DFT results

## MnRuAs (P$\bar{6}$2m), at 6 GPa
PBEsol results
lattice constant a: 6.385 Å
lattice constant c: 3.525 Å
density: 9.244 g/cm³
mean distance to the nearest neighbour: 2.467 Å
expt.: MnRuAs (P-62m) at ambient pressure: a = 6.518, c = 3.619 Å

## chalcopyrite NaPN2 (I-42d)
PBE0@PBE results
computed smallest direct gap: 7.048 eV

## ordered CdTe$_{0.75}$Se$_{0.25}$ (P$\bar{4}$3m)
PET-OMat-S+D3(BJ) (machine-learned potential) results
formation energy: -0.39 eV/atom

## ordered W$_{0.5}$Mo$_{0.5}$N (P6$_{3}$/mmc)
PBEsol results
formation energy: -0.58 eV/atom